DFT results

r2SCAN+rVV10 gives La2Ce2O7 (Fd-3m) (remark: without LO-TO splitting) a top zone-centre optical mode of 646 1/cm.

r2SCAN+rVV10 gives the (331) surface of LiScNiGe (F-43m) (no spin) (remark: may be polar) a surface formation energy of 1.56 J/m².

r2SCAN+rVV10 gives the (0001) surface of Sb(N$_3$)$_3$ (antimony triazide) (#148) a surface formation energy of 0.12 J/m².

HSE06 predicts that Cu2ZnTiS4 (P-42m) has an enthalpy of formation of -0.80 eV atom⁻¹.

r2SCAN with the RPA's correction gives a neutral Ag vacancy in Ag3VSe4 (P-43m) a RPA-corrected E$_f$(V_Ag) of 0.74 eV.

HSE06 predicts that Ca$_2$Al$_2$Ge$_2$Te (#194) has a theoretical lowest direct bandgap of 0.45 eV and a bandgap calculated with spin–orbit coupling (SOC) of 0.12 eV.

HSE06 predicts that CuV2O6 (Pbam) has a theoretical band gap of 3.48 eV.

r2SCAN+rVV10 predicts that Be₂HfZrTe₂ (P2₁/m, No. 11) has a density of 7.43 g/cm³, a formation energy with respect to competing phases of 12 meV atom⁻¹, an energy of cohesion of 4.95 eV atom⁻¹ and a DOS at the Fermi level of 0.22 per eV per atom.

r2SCAN gives the (11$\bar{2}$0) surface of Al$_3$Si$_2$AsS$_2$ (#156) a surface formation energy of 0.85 J/m².

HSE06 gives NaLiCuPO$_4$ (#145) a theoretical band gap of 4.14 eV.

LDA predicts that In2Ti4N3 (R-3m) has a magnetization M of 0.00 μB per atom.

Experiment gives ZnSiAs2 (I-42d) a formation enthalpy of -92.9 kJ/mol, or -0.241 eV/atom. r2SCAN predicts that ZnSiAs2 (Pmc21) has an enthalpy of formation of -0.25 eV atom⁻¹.

r2SCAN gives Ca$_8$Sn$_2$Te$_9$ (#164) a magnetization M of 0.00 μB per atom.

r2SCAN predicts that LiAgAl$_2$TiSi$_3$O$_{12}$ (#4) has a magnetization M of 0.00 μB per atom.

As measured, BaTi4O9 (Pmmn) has a density of 4.55 g/cm³ (298 K). r2SCAN gives BaTi$_4$O$_9$ (barium tetratitanate) (#59) a density of 4.50 g/cm³, a formation energy with respect to competing phases of 9 meV atom⁻¹ and an energy of cohesion of 6.67 eV atom⁻¹.

r2SCAN predicts that the (311) surface of HfZr$_2$O$_6$ (#14) has a surface formation energy of 1.39 J/m².

DD-r2SCANH with spin-orbit coupling predicts that Ge$_2$S$_3$ (#162) has a theoretical band gap of 3.42 eV.

Measurements on BaCN2 (orthorhombic, Pn21a or Pnma) find a density of 3.11 g/cm³ (single crystal, X-ray density, X-ray diffraction). r2SCAN gives BaCN$_2$ (barium cyanamide) (#161) a density of 3.71 g/cm³, a formation energy with respect to competing phases of 50 meV atom⁻¹ and an energy of cohesion of 5.69 eV atom⁻¹.

r2SCAN gives Ta$_2$C$_3$ (#166) a density of 11.82 g/cm³, a formation energy with respect to competing phases of 436 meV atom⁻¹, an energy of cohesion of 7.87 eV atom⁻¹ and a DOS at the Fermi level of 0.38 per eV per atom.

r2SCAN predicts that the (010) surface of ScNb$_2$O$_6$ (#14) has a WF of 4.41 eV.

r2SCAN gives BaCoN (#62) a density of 5.62 g/cm³, a formation energy with respect to competing phases of -71 meV atom⁻¹ and an energy of cohesion of 4.40 eV atom⁻¹.

r2SCAN gives Nb$_3$Ir (#123) a B$_0$ of 218 GPa.

PBEsol ΔSCF, scaled to measurement predicts that LaGdSiO5 (P21/c) has a position of the lowest-energy 4f-5d absorption band of trivalent cerium of 3.64 eV and a photon energy of Ce(III) 5d-4f luminescence of 3.09 eV.

r2SCAN predicts that CsNiPd$_{14}$BS$_2$ (#1) (remark: the magnetic order is undecided) has a largest site-resolved magnetic moment of 1.11 Bohr magnetons, a spontaneous magnetization of 0.08 T, a magnitude of the spin polarization at the Fermi level of 2 % and an energy of the lowest non-ferromagnetic order relative to the ferromagnetic state of 0.0 meV per magnetic atom.

r2SCAN predicts that LaTh$_3$Ru$_4$ (#11) (no spin) has a density of 11.44 g/cm³, an energy of cohesion of 6.30 eV atom⁻¹ and a DOS at the Fermi level of 0.625 per eV per atom.

r2SCAN predicts that PrNiAs$_2$ (#11) has a density of 7.28 g/cm³ and a DOS at the Fermi level of 0.797 per eV per atom.

r2SCAN+rVV10 gives Zn$_5$S$_3$F$_4$ (#115) an average volume per atom of 16.2 Å3/atom.

PBEsol gives CaRh$_2$O$_4$ (#63) an enthalpy of formation of -1.38 eV atom⁻¹.

r2SCAN gives SrCd$_3$B$_8$O$_{16}$ (#173) a density of 5.09 g/cm³, a formation energy with respect to competing phases of 17 meV atom⁻¹ and an energy of cohesion of 5.99 eV atom⁻¹.

In the lab, MgWO4 (P2/c) shows a band gap of 4.06 eV (wolframite, monoclinic). r2SCANh predicts that wolframite-type magnesium tungstate (#13) has a theoretical band gap of 4.70 eV.

r2SCAN+rVV10 predicts that Cs$_7$AsTe$_2$ (#8) has a density of 4.09 g/cm³, a formation energy with respect to competing phases of 10 meV atom⁻¹ and an energy of cohesion of 2.29 eV atom⁻¹.

r2SCAN+rVV10 predicts that PdSiS (#29) has a magnetization M of 0.00 μB per atom.